First-principles data

- wurtzite AlSb: HSE06 computed smallest direct gap 1.576 eV; vs expt.: AlSb (F-43m): smallest direct gap 2.22 eV
- tetragonal Hf2S8TiZr (space group No. 111): GW (G0W0 from PBEsol) computed smallest direct gap 1.226 eV